NaBrO3 (space group P2_13) / revPBE / P-wave velocity: 3.32 km/s / shear sound velocity: 1.96 km/s / Debye temperature θD: 249 K; vs lab value: longitudinal speed of sound = 4 km/s (298 K), transverse speed of sound = 2.235 km/s (cubic, single crystal, 298 K, Hill average of single-crystal constants, adiabatic, ultrasonic pulse), Debye temperature = 300 K (300 K, from elastic constants, Hill average from single-crystal elastic constants, ultrasonic pulse)
AlLiO2 (space group P4_12_12) / PBEsol / P-wave velocity: 7.86 km/s / shear sound velocity: 4.36 km/s / Debye temperature θD: 657 K; vs lab value: AlLiO2 (phase not stated): Debye temperature = 676 K (calorimetric, low-temperature heat capacity)
Sn5Ba (space group P6/mmm) / BLYP / P-wave velocity: 2.54 km/s / shear sound velocity: 1.12 km/s / Debye temperature θD: 108 K; vs lab value: Debye temperature = 182 K (roughly, from the low-temperature heat capacity, on a single crystal)
scheelite-type SrMoO4 (space group I41/a) / LAK / P-wave velocity: 5.30 km/s / shear sound velocity: 2.87 km/s / Debye temperature θD: 386 K; vs lab value: longitudinal speed of sound = 5.079 km/s (Hill average from single-crystal elastic constants, ultrasonic pulse), transverse speed of sound = 2.712 km/s (Hill average from single-crystal elastic constants, ultrasonic pulse), Debye temperature = 252 K (scheelite, from elastic constants)
Heusler AlHfPd2 / OFR2 / P-wave velocity: 4.32 km/s / shear sound velocity: 1.39 km/s / Debye temperature θD: 187 K; vs lab value: Debye temperature = 177 K (cubic Heusler, calorimetric, heat capacity)
body-centered cubic Mo / rVV10 / P-wave velocity: 6.47 km/s / shear sound velocity: 3.47 km/s / Debye temperature θD: 456 K; vs lab value: longitudinal speed of sound = 6475 m/s (293 K), transverse speed of sound = 3.35 km/s (polycrystal, 295 K), Debye temperature = 459 K (b.c.c., 0 K)
BiCuOSe (space group P4/nmm) / vdW-DF-cx / P-wave velocity: 3.87 km/s / shear sound velocity: 1.98 km/s / Debye temperature θD: 256 K; vs lab value: longitudinal speed of sound = 3.29 km/s (polycrystal, 295 K, ultrasonic pulse-echo), transverse speed of sound = 1.9 km/s (polycrystal, 295 K, ultrasonic pulse-echo), Debye temperature = 243 K (polycrystal, from elastic constants, from ultrasonic speeds of sound)
marshite (CuI) / RPBE / P-wave velocity: 3.05 km/s / shear sound velocity: 1.62 km/s / Debye temperature θD: 172 K; vs lab value: longitudinal speed of sound = 2.797 km/s (zincblende, single crystal, 300 K, Hill average of single-crystal constants, ultrasonic pulse), Debye temperature = 181 K (zincblende)
rocksalt RbI (space group Fm-3m) / LDA / P-wave velocity: 2.42 km/s / shear sound velocity: 1.26 km/s / Debye temperature θD: 107 K; vs lab value: longitudinal speed of sound = 2.245 km/s (298 K), transverse speed of sound = 1.16 km/s (B1, polycrystal), Debye temperature = 100.8 K (rock salt, from elastic constants)
Cu3Ba2O4Cl2 (space group I4/mmm) / vdW-DF-cx / P-wave velocity: 4.20 km/s / shear sound velocity: 2.18 km/s / Debye temperature θD: 253 K
NaCl-type LiH / vdW-DF-cx / P-wave velocity: 10.6 km/s / shear sound velocity: 7.24 km/s / Debye temperature θD: 1159 K; vs lab value: longitudinal speed of sound = 10.05 km/s (polycrystal, 298 K, 7Li isotope, ultrasound), transverse speed of sound = 6.75 km/s (polycrystal, 298 K, 7Li isotope, ultrasound), Debye temperature = 1190 K (calorimetric, 7LiH, low-temperature value)
A15 Nb3Ge (space group Pm-3n) / vdW-DF3-opt2 / P-wave velocity: 5.54 km/s / shear sound velocity: 2.68 km/s / Debye temperature θD: 349 K; vs lab value: longitudinal speed of sound = 5.78 km/s (300 K), transverse speed of sound = 2.9 km/s (300 K), Debye temperature = 302 K
zinc-blende AlAs (space group F-43m) / revTPSS / P-wave velocity: 5.83 km/s / shear sound velocity: 3.34 km/s / Debye temperature θD: 386 K; vs lab value: longitudinal speed of sound = 5.7 km/s (approximate, derived from GaAs/AlAs superlattice line frequencies with elastic model, along growth axis, Raman folded acoustic phonons), Debye temperature = 417 K (cubic, 300 K)
theta-Al13Fe4 / BLYP / P-wave velocity: 7.13 km/s / shear sound velocity: 4.14 km/s / Debye temperature θD: 556 K
zincblende CdS / LAK / P-wave velocity: 4.28 km/s / shear sound velocity: 2.03 km/s / Debye temperature θD: 225 K; vs lab value: CdS (hexagonal, point group 6mm, P63mc): longitudinal speed of sound = 4500 m/s (single crystal, extensional mode); CdS (wurtzite, P63mc): transverse speed of sound = 1.84 km/s, Debye temperature = 219 K (0 K)
Rh (space group Fm-3m) / vdW-DF3-opt2 / P-wave velocity: 6.30 km/s / shear sound velocity: 3.61 km/s / Debye temperature θD: 496 K; vs lab value: longitudinal speed of sound = 6190 m/s (fcc, 293 K), transverse speed of sound = 3465 m/s (polycrystal, 293 K), Debye temperature = 480 K (compiled low-temperature limit)